Calculated properties

Within r2SCAN, HfZrPd4 (space group F-43m, #216) is found to have a DOS within ~0.2 eV of E_F of 0.874 states/eV per atom.

PdCuO2 (space group R-3m, #166) was studied in WC, where its DOS within ~0.2 eV of E_F equals 0.799 states/eV per atom and its mean carrier speed at the Fermi energy equals 2.985 10⁵ m/s.

Within LDA, AuAsTe (space group Cm) is found to have a DOS within ~0.2 eV of E_F of 0.346 states/eV per atom.

MoCr7 (space group I4/mmm, #139) (under biaxial strain of +2% in the (001) plane) was studied in SCAN, where its DOS within ~0.2 eV of E_F equals 0.636 states/eV per atom.

NbCo2Sn (space group Fm-3m, #225) was studied in PBEsol, where its DOS within ~0.2 eV of E_F equals 1.242 states/eV per atom, its mean carrier speed at the Fermi energy equals 1.616 10⁵ m/s, its spin polarisation near the Fermi level equals -61.63 % and its maximum local spin moment equals 0.803 Bohr magnetons.

Within r²SCAN+SOC, Y2ScAg (space group P4mm, #99) is found to have a DOS within ~0.2 eV of E_F of 1.478 states/eV per atom and a mean carrier speed at the Fermi energy of 2.301 10⁵ m/s.

Ta2V3Re (space group R-3m, #166) was studied in LDA, where its DOS within ~0.2 eV of E_F equals 0.459 states/eV per atom.

SnCGe2 (space group P-4m2, #115) was studied in PBEsol (remark: doubtful), where its DOS within ~0.2 eV of E_F equals 0.425 states/eV per atom.

Within TM, AlCu (space group P6/mmm, #191) (-2.4% [1-100] uniaxial strain) is found to have a DOS within ~0.2 eV of E_F of 0.302 states/eV per atom, an E_strained − E_unstrained of 3.674 meV atom⁻¹ and a uniaxial stress (+ tensile, − compressive) of -3.369 GPa.

Within BLYP, NbCu3 (space group P6_3/mmc, #194) is found to have a DOS within ~0.2 eV of E_F of 0.972 states/eV per atom.

Within BEEF-vdW, Y3C2 (space group R-3m) is found to have a DOS within ~0.2 eV of E_F of 0.337 states/eV per atom.

Nb3Ge (triniobium germanide) (space group Pm-3m, #221) was studied in r2SCAN, where its DOS within ~0.2 eV of E_F equals 1.037 states/eV per atom, its mean carrier speed at the Fermi energy equals 3.425 10⁵ m/s, its polarization-averaged intraband plasma energy equals 5.125 eV and its direction-averaged ρλ equals 9.492 10⁻¹⁶ Ω m². Experiment gives Nb3Ge (Pm-3n) a plasma energy of 4 eV (film, far-infrared transmission).

Within r2SCAN, HfNb2Si6 (space group C222, #21) is found to have a DOS within ~0.2 eV of E_F of 0.215 states/eV per atom.

Within HSE06, ZnPt2In (space group Cmcm, #63) is found to have a DOS within ~0.2 eV of E_F of 0.197 states/eV per atom.

V2GeN (space group P6_3/mmc, #194) (in the Ti2GeN lattice) was studied in rev-vdW-DF2, where its DOS within ~0.2 eV of E_F equals 1.023 states/eV per atom.

Within LDA, Mg3ZnCd (space group Imm2, #44) (P = 1 GPa) is found to have a DOS within ~0.2 eV of E_F of 0.308 states/eV per atom.

Ag2Cu (space group P6_3/mmc, #194) was studied in HSE06, where its DOS within ~0.2 eV of E_F equals 0.231 states/eV per atom.

Within PBEsol, SnSiGe2 (space group P3m1, #156) (P = 4.5 GPa) is found to have a DOS within ~0.2 eV of E_F of 0.121 states/eV per atom.

Within HSE06, Pd5SiAs (space group P4/mmm, #123) is found to have a DOS within ~0.2 eV of E_F of 0.356 states/eV per atom.

Within optB86b-vdW, Ti2InO (space group P6_3/mmc, #194) is found to have a DOS within ~0.2 eV of E_F of 0.806 states/eV per atom.

Within PBEsol, CaLuS2 (space group P4/mmm, #123) (in the CaLaS2 lattice) is found to have a DOS within ~0.2 eV of E_F of 0.328 states/eV per atom and a mean carrier speed at the Fermi energy of 7.126 10⁵ m/s.

Hf2TaAl (space group P4/mmm, #123) was studied in HSE06, where its DOS within ~0.2 eV of E_F equals 0.686 states/eV per atom and its mean carrier speed at the Fermi energy equals 3.126 10⁵ m/s.

Within r2SCAN, ZnRh2 (space group Fd-3m, #227) (in the MgRh2 lattice) (remark: doubtful) is found to have a DOS within ~0.2 eV of E_F of 0.802 states/eV per atom.

CaCu4P2 (space group R-3m, #166) was studied in AM05, where its DOS within ~0.2 eV of E_F equals 0.208 states/eV per atom.

Within r2SCAN, infinite-layer SrCuO2 (space group P4/mmm, #123) ([100] axis strained by +2.25%, remaining dimensions unchanged) is found to have a DOS within ~0.2 eV of E_F of 0.179 states/eV per atom, a mean carrier speed at the Fermi energy of 6.773 10⁵ m/s, an E_strained − E_unstrained of 5.218 meV atom⁻¹ and a uniaxial stress (+ tensile, − compressive) of 5.431 GPa.

Within GFN1-xTB (tight binding), GeSi8C (space group R3m, #160) (P = 16 GPa) is found to have a DOS within ~0.2 eV of E_F of 0.100 states/eV per atom.

Within LDA, HfTi2C2N (space group P3m1, #156) is found to have a DOS within ~0.2 eV of E_F of 0.217 states/eV per atom.

Within SCAN+rVV10, Ca2Zn2GeSn (space group P-6m2, #187) is found to have a DOS within ~0.2 eV of E_F of 0.233 states/eV per atom.

Within HSE06, NiAl (nickel monoaluminide) (space group Amm2, #38) (in the AgAl lattice) is found to have a DOS within ~0.2 eV of E_F of 0.352 states/eV per atom.

Within LDA, fluorite-type PtSn2 is found to have a DOS within ~0.2 eV of E_F of 0.359 states/eV per atom and a mean carrier speed at the Fermi energy of 8.797 10⁵ m/s.

Fe2PtPd (space group P4/mmm, #123) was studied in BLYP+SOC, where its DOS within ~0.2 eV of E_F equals 0.713 states/eV per atom, its maximum local spin moment equals 2.859 Bohr magnetons and its maximum absolute site-resolved orbital moment m_orb equals 0.094 Bohr magnetons.

Ni2Ge (dinickel germanide) (space group P6_3/mmc, #194) (under biaxial strain of +2% in the (0001) plane) was studied in HSE06, where its DOS within ~0.2 eV of E_F equals 0.419 states/eV per atom, its E_strained − E_unstrained equals 11.40 meV atom⁻¹ and its ⟨σ_∥⟩ (tension positive) equals 7.620 GPa.